Simulation summary

1. Co2B (I4/mcm): OFR2 density of states within about 0.4 eV of the Fermi level 0.932 states/eV per atom, spin polarisation near the Fermi level -50.75 %, largest spin moment on one atom 1.110 μB [measured: ordered moment = 0.76 μB (tetragonal I4/mcm, for Co, magnetization)]
2. CaMnFeSi2 (No. 119): OFR2 density of states within about 0.4 eV of the Fermi level 0.504 states/eV per atom, spin polarisation near the Fermi level -21.31 %, largest spin moment on one atom 2.354 μB